DFT results

Within r²SCAN, NaLaTe₂ [P3̄m1, No. 164] is found to have a mean lattice thermal conductivity at 300 K of 1.589 W/(m K), a lattice thermal conductivity across the c axis at 300 K of 2.006 W/(m K), a lattice thermal conductivity along the c axis at 300 K of 0.755 W/(m K) and a mean lattice thermal conductivity at 300 K with a single isotope of each element of 1.598 W/(m K).
Within PET-OMAD-S (machine-learned potential), wurtzite GaAs [P63mc] (-1% biaxial strain in the (11-20) plane) is found to have a mean lattice thermal conductivity at 300 K of 28.20 W/(m K), a lattice thermal conductivity across the c axis at 300 K of 28.27 W/(m K), a lattice thermal conductivity along the c axis at 300 K of 28.05 W/(m K) and a mean lattice thermal conductivity at 300 K with a single isotope of each element of 28.63 W/(m K). Experiment gives unstrained GaAs (F-43m) a thermal conductivity of 0.46 W/(cm K) (high resistivity) and a thermal conductivity of 46 W/(m K) (typical value). Experiment gives unstrained GaAs (zincblende, F-43m) a thermal conductivity of 0.44 W/(cm K) (300 K).
BAs [R3̄m, No. 166] was studied in PET-OMat-S (machine-learned potential), where its mean lattice thermal conductivity at 300 K equals 177.1 W/(m K), its lattice thermal conductivity across the c axis at 300 K equals 201.6 W/(m K), its lattice thermal conductivity along the c axis at 300 K equals 128.2 W/(m K) and its mean lattice thermal conductivity at 300 K with a single isotope of each element equals 180.6 W/(m K). In the lab, BAs (zincblende, F-43m) shows a thermal conductivity of 1300 W/(m K) (single crystal, 298 K, nearly defect-free), a thermal conductivity of 1260 W/(m K) (single crystal, 298 K, isotopically pure 10B, highest of many spots, time-domain thermoreflectance) and a thermal conductivity of 1300 W/(m K) (single crystal, 298 K).
Sn₃GeO₈ [C2/m, No. 12] was studied in PET-OMat-S (machine-learned potential), where its mean lattice thermal conductivity at 300 K equals 20.16 W/(m K) and its mean lattice thermal conductivity at 300 K with a single isotope of each element equals 20.82 W/(m K).
Within PBEsol, anatase TiO₂ (shear strain of +1.5% between the [100] and [001] directions) (remark: doubtful) is found to have a mean lattice thermal conductivity at 300 K of 8.736 W/(m K), a lattice thermal conductivity along the c axis at 300 K of 5.106 W/(m K) and a mean lattice thermal conductivity at 300 K with a single isotope of each element of 8.762 W/(m K). When TiO2 (I41/amd) is measured, the thermal conductivity is 4.3 W/(m K) (film, 345 nm, along c, 295 K, time-domain thermoreflectance). When TiO2 (anatase, I41/amd) is measured, the thermal conductivity is 5.7 W/(m K) (300 nm polycrystalline sputtered film, through-thickness, electrical conductivity below 3 S/m, pulsed light heating thermoreflectance).
Within r²SCAN, Zn4Se3S [P-43m] is found to have a mean lattice thermal conductivity at 300 K of 16.84 W/(m K) and a mean lattice thermal conductivity at 300 K with a single isotope of each element of 17.55 W/(m K).
Within r²SCAN, LiHfPtTl [F4̄3m, No. 216] is found to have a mean lattice thermal conductivity at 300 K of 4.470 W/(m K) and a mean lattice thermal conductivity at 300 K with a single isotope of each element of 4.496 W/(m K).
Within PET-OMat-S (machine-learned potential), 4H-ZnS [P6₃mc, No. 186] is found to have a mean lattice thermal conductivity at 300 K of 26.87 W/(m K), a lattice thermal conductivity across the c axis at 300 K of 27.79 W/(m K), a lattice thermal conductivity along the c axis at 300 K of 25.04 W/(m K) and a mean lattice thermal conductivity at 300 K with a single isotope of each element of 29.11 W/(m K). Experiment gives ZnS (phase not stated) a thermal conductivity of 27 W/(m K) (polycrystal, CVD, multispectral grade) and a thermal conductivity of 0.27 W/(cm K) (300 K, pulse method). Experiment gives ZnS (wurtzite, P63mc) a thermal conductivity of 27 W/(m K) (in the basal plane).